Calculated properties

crystal & space group & case & method & result & observed \\
\hline
SnCdSe₂ & No. 62 & - & PBEsol & modulus of rigidity 17 GPa; elastic modulus 43 GPa & - \\
CrCoO₄ & No. 148 & - & r2SCAN+U+rVV10 & mean atomic volume 16.3 Å^3/atom & CrCoO4 (Cmcm): volume = 11.92 Å³/atom (diffraction) \\
Ag15Cd4O20 & R3c & (10-14) surface & r²SCAN & surface formation energy 0.86 J/m² & - \\
K₂AgHF₂I₂ & No. 20 & - & perturbation theory for the dielectric response (r2SCAN) & high-frequency relative permittivity used in polaron modelling 3.17 & - \\
SnPt₂Sb (102) surface & No. 59 & - & r²SCAN & work function Φ 4.72 eV & - \\
ScMgTe₂ & No. 166 & - & r²SCAN & modulus of rigidity 34 GPa; elastic modulus 85 GPa & - \\
chalcopyrite ZnSiAs₂ & No. 122 & - & r²SCAN & volumetric mass density 4.71 g cm⁻³; formation energy with respect to competing phases -106 meV per atom; E_coh per atom 3.25 eV per atom & density = 4.69 g/cm³ (298 K, pycnometry) \\
InPtTe & No. 166 & - & r2SCAN+rVV10 & compression modulus 58 GPa & - \\